tetragonal BaSrTi₂Se₆ [P4/mmm], pressure: 2 GPa by LDA (remark: doubtful) => DOS within ~0.2 eV of EF 0.347 states/eV per atom
Hf5TiN6 [C2/m] by LAK (remark: doubtful: it includes the strain energy of another functional's geometry) => formation energy from the elements -1.8 eV/atom
rock-salt PbTe by HSE06 => theoretical Eg^dir 1.093 eV; vs measured: smallest direct gap = 0.32 eV (rocksalt, 300 K, direct)
cubic perovskite SrTiO₃, pressure: 4.5 GPa by r²SCAN => Hill-averaged shear modulus GH 130.1 GPa, VRH-averaged elastic modulus E 323.2 GPa, elastic stiffness coefficient c11 389.5 GPa, elastic stiffness coefficient c12 118.5 GPa, elastic stiffness coefficient c44 126.7 GPa; vs measured: SrTiO3 (Pm-3m) at ambient pressure: Young's modulus = 267 GPa; SrTiO3 (cubic perovskite, Pm-3m) at ambient pressure: C44 = 123.5 GPa (single crystal, 295 K); SrTiO3 (cubic, Pm-3m) at ambient pressure: C11 = 318.1 GPa (single crystal), C12 = 102.5 GPa (single crystal); SrTiO3 (perovskite, Pm-3m): shear modulus = 117 GPa (isotropic aggregate)
HfTiO4 [Pmmm], -3.6% uniaxial strain along [100] by CHGNet 0.3.0 (machine-learned potential) => strain energy Es 15.43 meV/atom, axial stress under uniaxial loading (tensile positive) -11.52 GPa
corundum-type In₂O₃, (0001) biaxial strain, ε = +2% by PBE => volume per atom 14 Å^3/atom; vs measured: unstrained In2O3 (R-3c): volume = 12.61 Å³/atom (diffraction)
trigonal Mg₂ZnO₃ [P3̄m1] by LDA (remark: without LO-TO splitting) => highest Γ-point phonon frequency 634 1/cm
hexagonal HgS [P6₃mc] by HSEsol => theoretical band gap Eg 0.3 eV; vs measured: HgS (P3121): band gap = 2.1 eV (red form)
Ge2ZrTiO6 [I4mm] by PBEsol => electron effective mass m* 0.43 m₀
monoclinic ordered Sn₀.₅Si₀.₅O₂ [P2] by rigid-ion Morse (force field) => volume per atom 15 Å^3/atom
ZrTa3Nb4N8 [P3m1], -1% biaxial strain in the (0001) plane by PET-MAD-S 1.6 (machine-learned potential) => strain energy Es 4.384 meV/atom, mean biaxial stress (tension positive) -6.697 GPa
tetragonal LaCu₂Sn₂ [P4/nmm], +1.5% strain applied along the [001] axis by r²SCAN => strain energy Es 1.045 meV/atom, axial stress under uniaxial loading (tensile positive) 1.198 GPa
SnSi3Ge4 [I-42m] by r²SCAN => energy relative to the ordered I212121 structure 0.690 meV/atom
monoclinic RbCoPBr [Cc] by revPBE => formation energy from the elements -0.6 eV/atom
trigonal WTaSe₂Te₂ [P3m1], pressure: 8 GPa by rev-vdW-DF2 => ΔV/V0 -11.61 %
CoPt2Al [R3m], on the lattice of CoPt2Ni by PBEsol => net spin moment 0.3 μB per atom
cubic Li₂TlAl [Fm3̄m] by r2SCAN+rVV10 (remark: doubtful) => avg. Fermi velocity vF 12.66 10⁵ m/s
cubic ordered Mg₀.₇₅Cd₀.₂₅O [Pm3̄m], pressure: 3 GPa by PBEsol => lowest Γ-point phonon frequency excluding acoustic modes (imaginary reported as negative) 138.4 1/cm, ε∞ (isotropic average) 3.913, direction-averaged n(0) 1.978, double refraction (ne − no) 0.000
orthorhombic ordered Sc₀.₇₅Al₀.₂₅N [Cmmm], +1.6% equibiaxial strain in (001), other strain components zero by PBEsol (remark: doubtful: the gap is so narrow that the bands may be inverted) => electron effective mass m* 0.18 m₀
tetragonal Na₆O₂ClBr [P4/mmm] by SevenNet-0 (machine-learned potential) => volume per atom 19 Å^3/atom
CoNi3Ge2Si2 [Pm] by rSCAN (remark: doubtful: it includes the strain energy of another functional's geometry) => formation energy from the elements -0.3 eV/atom
trigonal MgZn₂O₃ [P3̄m1], (0001) biaxial strain, ε = +1.5% by GW (G0W0 from PBE) => theoretical Eg^dir 3.284 eV; vs measured: MgZn2O3 (alloy, P63mc): band gap = 3.99 eV (film, optical transmission)
L10 NiCu [P4/mmm], -0.8% biaxial strain in the (001) plane by LDA => volume per atom 10 Å^3/atom
hexagonal ordered Ge₁.₅Si₁.₅N₄ [P6̄], (0001) biaxial strain, ε = -1% by PBEsol => strain energy Es 3.409 meV/atom, mean biaxial stress (tension positive) -4.588 GPa
Pd3Fe [I4/mmm] by MEAM (force field) => volume per atom 14 Å^3/atom
NbReSSe3 [P3m1] by LAK => DOS within ~0.2 eV of EF 0.718 states/eV per atom
tetragonal FeS [P4/nmm] by WC (remark: not the ground state) => net spin moment 0.7 μB per atom
trigonal HfW₂MoN₄ [P3̄m1] by MACE-MPA-0 (machine-learned potential) => Hill-averaged shear modulus GH 163.2 GPa, VRH-averaged elastic modulus E 424.4 GPa, elastic stiffness coefficient c11 533.1 GPa, elastic stiffness coefficient c12 257.7 GPa, elastic stiffness coefficient c13 230.2 GPa, elastic stiffness coefficient c33 704.8 GPa
tetragonal TmEuB₁₂ [P4/mmm] by PBE+U => a-axis length 5.837 Å, unit-cell parameter c 4.123 Å
trigonal TiSn₃S₂Se₆ [P3m1] by r²SCAN (remark: doubtful: it includes the strain energy of another functional's geometry) => formation energy from the elements -0.6 eV/atom
trigonal ordered Hf₀.₂Ti₀.₈Se₂ [P3̄m1], +1.5% strain applied along the [11̄00] axis by PBE+D3(BJ) => a-axis length 3.571 Å, unit-cell parameter c 29.33 Å, ρ 6.000 g/cc, ⟨dNN⟩ 2.568 Å, shortest Se–X distance (X in the first shell) 2.550 Å, longest Se–X distance (X = first-shell neighbor) 2.643 Å
CaZrC4 [P2/m], P-1 order with 67% unlike pairs by PET-OMat-S (machine-learned potential) (remark: doubtful) => Hill-averaged shear modulus GH 41.72 GPa, VRH-averaged elastic modulus E 110.7 GPa, maximum zone-centre phonon frequency ω_max of the modelled cell 1735 1/cm, energy relative to the ordered C2/m structure 89.69 meV/atom, Poisson's ratio νH in the Hill approximation 0.327, longitudinal sound velocity vl (polycrystalline) 6.480 km s⁻¹